Computed values

- Ba2Ta2O7 (Imma), +2.4% shear strain between [001] and [010]: PBEsol (remark: without LO-TO splitting) top zone-centre optical mode 849 cm-1
- Mg3HgTe4 (P-43m), +1.5% uniaxial strain along [001]: HSE06 (remark: without LO-TO splitting) top zone-centre optical mode 268 cm-1
- Au$_{3}$Nb (Pmmn, orthorhombic): PET-OMat-S (machine-learned potential) (remark: without LO-TO splitting) top zone-centre optical mode 173 cm-1
- Au$_{5}$Pt (C2/m, monoclinic), at 4 GPa: PET-MAD-S 1.6 (machine-learned potential) (remark: without LO-TO splitting) top zone-centre optical mode 159 cm-1
- CHf$_{2}$Pb MAX phase: PBEsol (remark: without LO-TO splitting) top zone-centre optical mode 601 cm-1
- GaTl2NaF6 (No. 164): PBEsol (remark: without LO-TO splitting) top zone-centre optical mode 493 cm-1
- HfMoP$_{4}$Ta$_{2}$ (P3m1, trigonal): PBEsol (remark: without LO-TO splitting) top zone-centre optical mode 415 cm-1
- HgMg$_{2}$Zr$_{2}$ (I4/mmm, tetragonal): HSE12 (remark: without LO-TO splitting) top zone-centre optical mode 253 cm-1
- Cu$_{2}$Ga$_{3}$ (P$\bar{3}$m1, trigonal): PET-OMAD-S (machine-learned potential) (remark: without LO-TO splitting) top zone-centre optical mode 220 cm-1
- SnGe6Si (I-4), +1% biaxial strain in the (001) plane: SevenNet-0 (machine-learned potential) (remark: without LO-TO splitting) top zone-centre optical mode 296 cm-1
- BaMg$_{2}$S$_{2}$Se (Immm, orthorhombic), [001] axis strained uniaxially by -1.5%: PBEsol (remark: without LO-TO splitting) top zone-centre optical mode 309 cm-1
- SrAl2S4 (I422), on the lattice of BaAl2S4: r2SCAN (remark: without LO-TO splitting) top zone-centre optical mode 509 cm-1
- ordered Hf$_{0.5}$Zr$_{0.5}$GeO$_{4}$ (I$\bar{4}$m2, tetragonal), (100)-plane biaxial strain: +3%, cell clamped out of plane: r2SCAN (remark: without LO-TO splitting) top zone-centre optical mode 847 cm-1
- Al$_{2}$CaO$_{4}$ (P2$_{1}$/m, monoclinic), biaxially strained by -1.6% in the (001) plane: PBEsol (remark: without LO-TO splitting) top zone-centre optical mode 784 cm-1
- SiC (I212121), -1% biaxial strain in the (001) plane: PBEsol (remark: without LO-TO splitting) top zone-centre optical mode 872 cm-1; vs experiment: unstrained SiC (3-layer polytype, F-43m): highest zone-centre phonon = 795 cm⁻¹ (Raman)
- NiPdSn$_{4}$ (P4/mmm, tetragonal): MACE-MPA-0 (machine-learned potential) (remark: without LO-TO splitting) top zone-centre optical mode 156 cm-1